First-principles data

1. hexagonal TiS (P6̄m2, #187): DFT (PBEsol) (remark: doubtful) density of states within about 0.2 eV of the Fermi level 0.186 states/eV per atom
2. bcc Nb, (001)-plane biaxial strain: +1.5%: optB86b-vdW density of states within about 0.2 eV of the Fermi level 1.521 states/eV per atom, mean Fermi velocity 5.506 10⁵ m/s, Drude plasma energy (mean over directions) 9.245 eV, Drude plasma energy (in the basal plane) 9.144 eV, Drude plasma energy (along c) 9.444 eV, resistivity times mean free path, ρλ (mean over directions) 3.875 10⁻¹⁶ Ω m² [lab value: unstrained Nb (Im-3m): plasma energy = 7.21 eV (from infrared Drude fit, optical), plasma energy = 7.91 eV (from infrared Drude fit, optical), product of resistivity and mean free path = 3.72 10⁻¹⁶ Ω m² (the material constant of Mayadas et al.)]
3. AlB2-type ScB₂ (P6/mmm, #191): r2SCAN meta-GGA density of states within about 0.2 eV of the Fermi level 0.281 states/eV per atom, mean Fermi velocity 6.315 10⁵ m/s
4. trigonal MoW₂ (P3̄m1, #164): LDA+SOC density of states within about 0.2 eV of the Fermi level 0.506 states/eV per atom, mean Fermi velocity 7.580 10⁵ m/s
5. cubic Li₃Cu (Pm3̄m, #221): r2SCAN meta-GGA density of states within about 0.2 eV of the Fermi level 0.342 states/eV per atom, shear modulus (Hill average) 11.64 GPa, Young's modulus (Hill average) 30.52 GPa, elastic constant C11 34.19 GPa, elastic constant C12 23.29 GPa, elastic constant C44 19.23 GPa
6. purple plague (AuAl₂), (001)-plane biaxial strain: +2%: DFT-LDA density of states within about 0.2 eV of the Fermi level 0.301 states/eV per atom, mean Fermi velocity 10.62 10⁵ m/s, energy relative to the unstrained cell 5.867 meV/atom, mean in-plane stress, positive in tension 2.765 GPa
7. trigonal W₄Al₂CN (P3̄m1, #164): r2SCAN meta-GGA density of states within about 0.2 eV of the Fermi level 0.694 states/eV per atom
8. rock-salt ZrN, under an applied pressure of 5 GPa: RPBE density of states within about 0.2 eV of the Fermi level 0.331 states/eV per atom, mean Fermi velocity 10.31 10⁵ m/s